DFT results

## Hf2AlC MAX phase [No. 194]
DFT (PBEsol) results
average volume per atom: 16.3 A^3/atom

## TaMn2Cr3 [No. 38]
r2SCAN meta-GGA results
average volume per atom: 12.2 A^3/atom

## T′-La2CuO4 [No. 139], Nb at the La position, 1 in 10
HSE06 hybrid DFT results
substitution energy E_sub: 0.04 eV

## Sr3NiIrO6 [R-3c]
HSEsol results
theoretical largest eigenvalue gap in the neighborhood of the Fermi level: 1.366 eV
theoretical E_LUMO − E_HOMO: 1.323 eV
highest spin magnetic moment among all atomic sites: 1.717 Bohr magnetons
expt.: ordered moment 1.5 μB (rhombohedral chain structure (K4CdCl6-type), for Ni, 2 K, neutron powder diffraction)

## ZnIn2GeN4 [No. 121], (100) slab, 7.1 Å film
HISS results
theoretical band gap Eg: 0.62 eV

## tetragonal SrWO4, (101) slab, 9.8 Å film
DFT (PBEsol) results
ionization potential: 5.85 eV

## HfNi2ZnAl4 [No. 139], neutral vacancy on the Hf sublattice, 32-atom cell, from the pure elements
TM results
remark: doubtful: it includes the strain energy of another functional's geometry
formation energy: 3.06 eV

## Bi3SbSeTe5 [No. 160]
r²SCAN+D3(BJ) results
a-axis lattice constant: 4.322 Å
lattice parameter c: 61.78 Å

## Ba2SrBr6 [No. 157], neutral interstitial Sr, 27-atom cell, from the pure elements
DFT (PBEsol) results
remark: doubtful
formation energy: 2.23 eV

## HfRhPdSn [F-43m], (110) surface, 4.6 Å film
HSE03 results
remark: doubtful: it includes the strain energy of another functional's geometry
γ_surf: 1.33 J m-2

## LaPdCuZn [No. 160], neutral vacancy on the Zn sublattice, 32-atom cell, from the pure elements
HSE06 hybrid DFT results
remark: doubtful: it includes the strain energy of another functional's geometry
formation energy: 1.32 eV

## ordered LaNi2In0.5Ga1.5 [No. 115]
r2SCAN meta-GGA results
near-Fermi-level density of states (DOS, window half-width ≈ 0.4 eV): 0.726 states/eV per atom

## CdSnZnO3 [No. 11], neutral Cd-on-Sn antisite defect, 24-atom cell, from the pure elements
rVV10 results
formation energy: 1.37 eV

## Zr4C2TeSe [P-6m2]
r2SCAN meta-GGA results
near-Fermi-level density of states (DOS, window half-width ≈ 0.2 eV): 0.216 states/eV per atom

## Hf2Mn3Ga [No. 166], neutral Mn-on-Ga antisite defect, 24-atom cell
HSEsol results
remark: doubtful
cell spin magnetic moment: 33.18 Bohr magnetons

## Au8AgZn6, (0001) surface slab, about 11 Å thick (on the ordered crystal's own axes)
HSE06 hybrid DFT results
near-Fermi-level density of states (DOS, window half-width ≈ 0.2 eV): 0.252 states/eV per atom

## CaAu2Al [Pnma]
vdW-DF2 results
remark: doubtful: it includes the strain energy of another functional's geometry
formation enthalpy: -0.74 eV atom⁻¹

## CdHgZnTe3 [No. 156], (11-20) slab, 6.7 Å film
DFT (PBEsol) results
conduction band minimum below the vacuum level: 3.87 eV

## SrFeB [P4/nmm], (100) surface, 9.2 Å film
DFT (PBEsol) results
γ_surf: 1.43 J m-2

## Ba2CdSe3 [No. 62]
HSE06 hybrid DFT results
theoretical largest eigenvalue gap in the neighborhood of the Fermi level: 2.535 eV
theoretical E_LUMO − E_HOMO: 2.535 eV

## L10 VIr [P4/mmm]
PBEsol+DMFT results
theoretical band gap Eg: 0.00 eV

## ordered Mg0.5Zn0.5Pd [No. 123]
DFT (PBEsol) results
elastic stiffness coefficient c33: 157.3 GPa
elastic stiffness coefficient c44: 80.17 GPa
Voigt-Reuss-Hill Poisson ratio ν_VRH: 0.315
polycrystalline longitudinal elastic wave velocity vl: 4.906 km s⁻¹
aggregate shear-wave velocity VS: 2.551 km s⁻¹
Debye temperature ΘD from the average sound velocity: 349.0 K

## VTaO4 [No. 13]
HISS results
remark: doubtful
theoretical largest eigenvalue gap in the neighborhood of the Fermi level: 3.944 eV

## Ruddlesden-Popper Ba2SnO4 [I4/mmm], C substituting for O (next to 1 Sn), 25% C
DFT (PBEsol) results
cell spin magnetic moment: 2 Bohr magnetons
highest spin magnetic moment among all atomic sites: 1.164 Bohr magnetons